ordered Ta0.5Nb0.5C in P4/mmm, at 10 GPa
functional: DFT-LDA
density of states within about 0.2 eV of the Fermi energy: 0.330 states/eV per atom
average Fermi velocity: 8.674 10⁵ m/s

B6P in R-3m
functional: r²SCAN
ΔEf: -0.3 eV per atom
experimental value: formation enthalpy = -129.7 kJ/mol (298 K, from white phosphorus; uncertainty up to 25 kcal/mol; assumed Debye temperature used, vapour equilibrium)

MgF2 in P-3m1
functional: r²SCAN+D4
calculated band-gap energy: 7.9 eV
experimental value: MgF2 (P42/mnm): band gap = 12.0 eV

CaCu5-type ThNi5
functional: DFT-LDA
net magnetization: 0.1 μB per atom

hexagonal delafossite CuScO2
functional: GGA-PBEsol
D_calc: 4.626 g/cc
mean distance to the closest neighbouring atom: 1.890 Å
a-axis length: 3.207 Å
lattice constant c: 11.32 Å
mean Sc-site bond distance (CN = 6): 2.111 Å
experimental value: a = 3.217, c = 11.405 Å (200 K, diffraction)

w-InN
functional: GGA-PBEsol
D_calc: 6.888 g/cc
mean distance to the closest neighbouring atom: 2.159 Å
a-axis length: 3.541 Å
lattice constant c: 5.721 Å
mean In-site bond distance (CN = 4): 2.161 Å
experimental value: density = 6.916 g/cm³ (wurtzite, X-ray density), a = 3.548 Å (hexagonal)

Fe6CoPt in P4/mmm
functional: GGA-PBE
remark: doubtful: it includes the strain energy of another functional's geometry
ΔEf: -0.1 eV per atom

Sr2HfGeO6 in Fm-3m, at 5 GPa
functional: DFT-LDA
volume: 12 A^3/atom

Zr3Si3N8 in Pm
functional: DFT-LDA
remark: doubtful
hole effective mass (harmonic mean over directions): 1.830 m_e

TiMo4Cr3N8 in P3m1, -4.5% biaxial strain in the (0001) plane
functional: r²SCAN
density of states within about 0.4 eV of the Fermi energy: 0.454 states/eV per atom
E(ε) − E(0): 92.20 meV per atom
half-trace of the in-plane stress tensor (compression negative): -38.08 GPa

Ag2In4Sn in I4mm, +2.4% biaxial strain in the (100) plane, other dimensions held
functional: GGA-PBEsol
mean distance to the closest neighbouring atom: 3.043 Å
shortest center-to-vertex distance in the Ag coordination polyhedron: 2.856 Å
longest Ag bond length in the first coordination shell: 3.602 Å

RbLaCuO3 in Imm2, at 6 GPa
functional: GGA-PBEsol
longest La bond length in the first coordination shell: 2.670 Å
volume change: -5.308 %

ZrSiC2 in P63mc, -0.75% biaxial strain in the (0001) plane
functional: GLLB-SC
calculated band-gap energy: 1.8 eV

Cd3SeTe2 in P-6m2
functional: r²SCAN
D_calc: 6.918 g/cc
mean distance to the closest neighbouring atom: 2.969 Å
a-axis length: 4.173 Å
lattice constant c: 10.69 Å
first-shell ⟨d⟩ at the Cd site: 3.024 Å

Pb5C4Ge in R3m
functional: GGA-PBEsol
volume: 21 A^3/atom

BN in P-6m2, +3% biaxial strain in the (0001) plane, other dimensions held
functional: DFT-LDA
calculated direct band gap: 4.086 eV
experimental value: BN (hexagonal (h-BN), P63/mmc): smallest direct gap = 6.45 eV (film, doped, 300 K, photocurrent excitation spectroscopy)

IrRh in P4/mmm, -2.25% biaxial strain in the (001) plane, other dimensions held
functional: vdW-DF-cx
density of states within about 0.2 eV of the Fermi energy: 1.030 states/eV per atom
average Fermi velocity: 6.524 10⁵ m/s
E(ε) − E(0): 38.66 meV per atom
half-trace of the in-plane stress tensor (compression negative): -20.91 GPa

ordered W0.75Mo0.25O3 in Cm
functional: r²SCAN
shortest center-to-vertex distance in the Mo coordination polyhedron: 1.728 Å
longest Mo bond length in the first coordination shell: 1.782 Å

CaPd2Si2 in I4/mmm
functional: DFT-LDA
density of states within about 0.2 eV of the Fermi energy: 0.523 states/eV per atom

Ge2SiC2 in R3m
functional: revPBE
density of states within about 0.2 eV of the Fermi energy: 0.249 states/eV per atom

KScNb2O6 in P4/mmm
functional: GGA-PBE
volume: 13 A^3/atom

NbWS4 in P-3m1, -2.25% biaxial strain in the (0001) plane, other dimensions held
functional: PBE+D3(BJ)
density of states within about 0.4 eV of the Fermi energy: 0.349 states/eV per atom
E(ε) − E(0): 16.80 meV per atom
half-trace of the in-plane stress tensor (compression negative): -6.663 GPa

CaZrSb2 in R-3m, on the lattice of CaZrBi2
functional: TPSS
density of states within about 0.2 eV of the Fermi energy: 0.247 states/eV per atom
average Fermi velocity: 5.582 10⁵ m/s

Cu2PbGeS4 in I-4
functional: GGA-PBEsol
hole effective mass (harmonic mean over directions): 0.820 m_e